First-principles data

compound	symmetry	case	method	remark	result	experiment
tetragonal LaIr2SnSi	I4mm	-	DFT-PBEsol	-	lowest optical phonon at the zone centre (negative if imaginary) 106.6 cm⁻¹	-
AgCu4CoSn2	Pmm2	-1% biaxial strain in the (010) plane	DFT-r2SCAN	-	lattice constant a 4.267 Å; lattice constant b 5.800 Å; lattice constant c 4.826 Å; density 9.154 g/cm³; mean distance to the nearest neighbour 2.648 Å; shortest distance from Sn to its first shell of neighbours 2.668 Å	-
tetragonal Ba2LuO3F	P4/nmm	-	SevenNet-l3i5 (machine-learned potential)	-	lowest optical phonon at the zone centre (negative if imaginary) 36.09 cm⁻¹	-
monoclinic C14H24Ge2	C2/m	-	HSE06+D3	-	density 1.394 g/cm³; mean distance to the nearest neighbour 1.135 Å; lattice constant a 14.10 Å; lattice constant b 10.62 Å; lattice constant c 5.619 Å; β of the conventional cell 107.2 °	-
orthorhombic Hf3AlC	Cmcm	-	DFT-PBEsol	-	theoretical band gap 0.00 eV	-
Cs2N3I	P4/mbm	on the lattice of Cs2N3Br	DFT-HSE06	-	theoretical smallest direct gap 5.268 eV; hole mass (harmonic mean over directions) 1.087 m_e	-
orthorhombic La2AgAuSn4	Amm2	-	PET-OMat-S (machine-learned potential)	-	volume 26.3 Å³/atom	-
orthorhombic CuFeCoSnGe	Pmma	↑↑ spin arrangement	DFT-HSE06	-	theoretical band gap 0.00 eV	-
HSbSe2	C2/m	-	rev-vdW-DF2	-	median energy of the optical transitions 3.152 eV; hole mass (harmonic mean over directions) 0.712 m_e	-
orthorhombic TiMo3	Immm	-	HSE03	-	volume 15.4 Å³/atom	-
C10H8I2N2Ni	C2/c	-	MACE-MPA-0 (machine-learned potential)	doubtful: it includes the strain energy of another functional's geometry	energy of formation -0.09 eV/atom	-
YSc4InN6	P3m1	-	WC	doubtful: it includes the strain energy of another functional's geometry	energy of formation -1.63 eV/atom	-
rhombohedral Lu3HfZn2Al6	R3m	-	PET-OMat-S (machine-learned potential)	-	elastic constant C44 65.49 GPa; Poisson's ratio (Hill average) 0.202; longitudinal speed of sound in a polycrystal 4.894 km/s; transverse speed of sound in a polycrystal 2.991 km/s; elastic Debye temperature 371.6 K	-
Zr2SiC	P63/mmc	+0.5% biaxial strain in the (0001) plane	DFT-r2SCAN	-	density of states within about 0.2 eV of the Fermi level 0.370 states/eV per atom; energy relative to the unstrained cell 0.757 meV/atom; mean in-plane stress, positive in tension 1.360 GPa	-
tetragonal NbFe6Ir	P4/mmm	-	OFR2	-	net moment 1.74 μB/atom	-
triclinic C12H24N2S2	P-1	external pressure of 4.5 GPa	r2SCAN+D3(BJ)	-	lattice constant a 4.096 Å; lattice constant b 5.723 Å; lattice constant c 13.30 Å; density 1.513 g/cm³; mean distance to the nearest neighbour 1.122 Å; shortest distance from S to its first shell of neighbours 1.663 Å	-
Li2BeSiTe4	P1	+4.5% biaxial strain in the (001) plane, other dimensions held	sX-LDA	-	theoretical band gap 0.99 eV	-
chalcopyrite ZnSnP2	-	-	DFT-PBEsol	-	volume 22.3 Å³/atom	-
hexagonal Mg2CoAl	P6_3/mmc	-	DFT-HSE06	-	density of states within about 0.2 eV of the Fermi level 0.523 states/eV per atom	-
orthorhombic MgTi3Ir2NiIn2	Amm2	-	r2SCAN+rVV10	-	density of states within about 0.2 eV of the Fermi level 0.446 states/eV per atom	-
rhombohedral ZnIn2Se4	R3m	-	r2SCAN+D3(BJ)	-	volume 26.1 Å³/atom	ZnIn2Se4 (I-4): volume = 26.60 Å³/atom (diffraction)
orthorhombic ordered Si0.75Ge0.25C	Amm2	-	r2SCAN0	-	theoretical band gap 3.78 eV	-
cubic AlIrNiGa	F-43m	-	DFT-PBEsol	-	theoretical band gap 0.00 eV	-
orthorhombic Pb2ZnS3	Amm2	-	DFT-r2SCAN	-	mean electron mass 0.51 m_e	-
tetragonal CuCo2Ni	I-4m2	-	EAM (force field)	-	volume 11.2 Å³/atom	-
cubic TaCoNiGa	F-43m	at the lattice parameters of TaCoNiAl	DFT-HSE06	-	net moment 0.49 μB/atom	-
CdLa2MnO6	R-3	-	optPBE-vdW	-	net moment 0.30 μB/atom	-
cubic Sr2CoWO6	Fm-3m	+1.6% isotropic strain within the (001) plane	DFT-PBEsol	-	net moment 0.30 μB/atom	-
monoclinic Pb3Ge5Se2Te6	Cm	ε = +1% along [100], all other strain components zero	DFT-PBEsol	-	energy relative to the unstrained cell 0.472 meV/atom; uniaxial stress, positive in tension 0.561 GPa	-
monoclinic YScCu2Te4	P2/m	-	mBJ	-	mean electron mass 0.40 m_e	-
Co5Cu3	R-3m	-	EAM (force field)	-	volume 11.4 Å³/atom	-
In5AlP3Sb3	Amm2	-	DFT-r2SCAN	-	lattice constant a 18.00 Å; lattice constant b 5.640 Å; lattice constant c 5.735 Å; density 6.044 g/cm³; mean distance to the nearest neighbour 2.705 Å; shortest distance from P to its first shell of neighbours 2.562 Å	-